DFT results

formula  symmetry  case  measured  functional  remark  result
2H-Te$_2$W  P6$_3$/mmc  -  Te2W (6-layer polytype, Pmn21): band gap 0.03 eV (film, doped, 2 layers, 10 K, ARPES)  r2SCAN+rVV10  -  theoretical electronic band gap 0.92 eV
Ge$_7$Si  P$\bar{4}$3m  -  -  r2SCAN+rVV10  -  theoretical electronic band gap 0.32 eV
SSeW  -  ultrathin sheet  -  rSCAN  doubtful  valence band maximum below the vacuum level 6.03 eV
CaPbS$_2$ (calcium lead sulfide)  R$\bar{3}$m  -  -  DFT (PBEsol)  -  theoretical largest E$_g$ near the Fermi energy 1.610 eV; theoretical occupied-unoccupied gap 1.610 eV